First-principles data

crystal & symmetry & system & method & remark & result & lab value \\
\hline
scheelite-type YVO₄ & - & Te replacing vanadium, site fraction 1/4 & hybrid DFT (HSE06) & - & calculated maximum gap around the Fermi energy 1.750 eV; calculated occupied-unoccupied gap 1.552 eV; total spin magnetic moment of the cell 1 μ_B; largest local magnetic moment (spin contribution) 0.264 μ_B & undoped YVO4 (zircon, I41/amd): band gap = 3.8 eV (single crystal, optical absorption and reflectance) \\
intermetallic BaPtZn₃ & No. 107 & Ag replacing Zn (5-fold site), site fraction 1/15 & r2SCAN+SOC & - & near-Fermi-level density of states (DOS, window half-width ≈ 0.4 eV) 0.480 states/eV per atom & - \\
rubidium silver cobalt chloride Rb₂AgCoCl₆ & No. 225 & S replacing Cl, site fraction 1/24 & PET-OMat-S (machine-learned potential) & - & ΔE_sub 2.17 eV & - \\
zirconium gallium carbide Zr₂GaC & No. 166 & - & DFT (PBEsol) & - & near-Fermi-level density of states (DOS, window half-width ≈ 0.4 eV) 0.382 states/eV per atom & - \\
intermetallic Hf₅Fe₄Cu & No. 123 & (110) face, film thickness 8.7 Å & DFT (PBEsol) & - & near-Fermi-level density of states (DOS, window half-width ≈ 0.2 eV) 0.861 states/eV per atom; largest local magnetic moment (spin contribution) 0.878 μ_B & - \\
Cu₂GeS₃ & No. 36 & (100) face, film thickness 11.0 Å & DFT (PBEsol) & - & electron affinity 4.24 eV & - \\
zirconium titanium cobalt silicide ZrTi₂Co₂Si₃ & No. 63 & - & DFT (r2SCAN) & - & calculated band gap 0.00 eV & - \\
intermetallic IrIn₃ & No. 63 & - & hybrid DFT (HSE06) & doubtful: it includes the strain energy of another functional's geometry & heat of formation -0.26 eV atom⁻¹ & - \\
LaMnRhGe2 & I-4m2 & neutral Mn-on-Rh antisite, 30-atom cell & DFT (r2SCAN) & - & near-Fermi-level density of states (DOS, window half-width ≈ 0.4 eV) 0.534 states/eV per atom; degree of spin polarisation around E_F -12.70 %; total spin magnetic moment of the cell 3.619 μ_B; largest local magnetic moment (spin contribution) 3.531 μ_B & - \\
VMo & Fd-3m & (311) surface, 11.0 Å film & mBEEF & doubtful: it includes the strain energy of another functional's geometry & surface formation energy 3.22 J/m^2 & - \\
intermetallic Ru₄Rh₃ & No. 176 & (0001) face, film thickness 10.7 Å & DFT-LDA & doubtful: it includes the strain energy of another functional's geometry & surface formation energy 3.14 J/m^2 & - \\
Al6PAs3Sb2 & P3m1 & neutral Al vacancy (site 5 of 6), 48-atom cell, from the pure elements & DFT (PBEsol) & doubtful & ΔE_f 2.82 eV & - \\
Sc5Ag4Zn & P4/mmm & (101) surface, 9.9 Å film & SOGGA & - & work function φ 3.52 eV & - \\
yttrium iron chromium silicide YFeCrSi₂ & No. 119 & (100) face, film thickness 7.7 Å & DFT-LDA & - & near-Fermi-level density of states (DOS, window half-width ≈ 0.2 eV) 0.943 states/eV per atom; degree of spin polarisation around E_F -2.97 %; largest local magnetic moment (spin contribution) 2.505 μ_B & - \\
HgGeSe & No. 31 & (110) face, film thickness 6.6 Å & hybrid DFT (HSE06) & - & electron affinity 3.98 eV & - \\
calcium vanadium oxide CaV₂O₆ & No. 12 & - & hybrid DFT (HSE06) & - & calculated maximum gap around the Fermi energy 4.589 eV; calculated occupied-unoccupied gap 4.589 eV & - \\
zinc hafnium nitride ZnHfN₂ & No. 122 & neutral Hf antisite on the Zn site, 32-atom supercell & DFT (r2SCAN) & doubtful: the moment doesn't fit the electron count, so bands are partly filled on this k-mesh & total spin magnetic moment of the cell 1.772 μ_B; largest local magnetic moment (spin contribution) 0.130 μ_B & - \\
MnS₂O₆F₂ & No. 147 & sheet, number of layers: 2 & rVV10 & - & electron affinity 3.76 eV & - \\
Ca₉Te₂SeC₉ & No. 189 & - & rSCAN & - & conduction-band effective mass 1.19 mₑ & - \\
intermetallic ScZrRuIr & No. 216 & (110) face, film thickness 11.4 Å & OFR2 & - & near-Fermi-level density of states (DOS, window half-width ≈ 0.2 eV) 0.714 states/eV per atom & - \\
sodium gold carbide NaAuC₂ & No. 123 & - & PBEsol+D3 & - & calculated smallest valence-to-conduction band gap at the same k-point 1.444 eV & - \\
BaRhTeO₆ & - & (11-20) film, roughly 8 angstroms thick, using the ordered phase's crystallographic axes & HISS & - & magnetization M 0.11 Bohr magnetons per atom & - \\
Ba₄In₄AsP₃ & No. 6 & - & hybrid DFT (HSE06) & - & near-Fermi-level density of states (DOS, window half-width ≈ 0.4 eV) 0.130 states/eV per atom & - \\
Pt₄S₂Se₃Te₃ & No. 1 & neutral native S interstitial, 24-atom supercell & rVV10 & - & near-Fermi-level density of states (DOS, window half-width ≈ 0.4 eV) 0.329 states/eV per atom & - \\
ordered In₀.₇₅Ga₀.₂₅P & No. 6 & Ru replacing Ga, site fraction 1/4 & hybrid DFT (HSE06) & doubtful: the cell isn't fully relaxed & calculated maximum gap around the Fermi energy 0.477 eV; calculated occupied-unoccupied gap 0.477 eV; total spin magnetic moment of the cell 1 μ_B; largest local magnetic moment (spin contribution) 0.483 μ_B & In0.75Ga0.25P (P63mc): band gap = 1.6 eV (nanostructure, 10 K, photoluminescence assigned to band-to-band emission) \\
CuPdBiSe3 & P212121 & (010) surface, 4.0 Å film & optB88-vdW & doubtful: it includes the strain energy of another functional's geometry & surface formation energy 0.59 J/m^2 & - \\
intermetallic La₂Au₂Al & No. 127 & (100) face, film thickness 11.8 Å & hybrid DFT (HSE06) & - & calculated band gap 0.00 eV & - \\
Ti₂MoGe₂Si₄ & - & (001) film, thickness ≈ 13 Å, indices referred to the ordered cell, Ni substituted for the outermost Si & hybrid DFT (HSE06) & - & work function φ 4.23 eV & - \\
intermetallic BaMg₆Zn₄ & No. 187 & - & HSEsol & - & calculated band gap 0.00 eV & - \\
MgZr3N & Cmcm & neutral N interstitial, 30-atom cell, from the pure elements & OFR2 & doubtful: it includes the strain energy of another functional's geometry & ΔE_f -3.09 eV & - \\
strontium copper sulfide Sr₂CuS₃ & No. 71 & - & DFT (PBEsol) & - & heat of formation -1.47 eV atom⁻¹ & - \\
Au8Ag & I4/mmm & - & DFT (PBEsol) & - & heat of formation -0.02 eV atom⁻¹ & - \\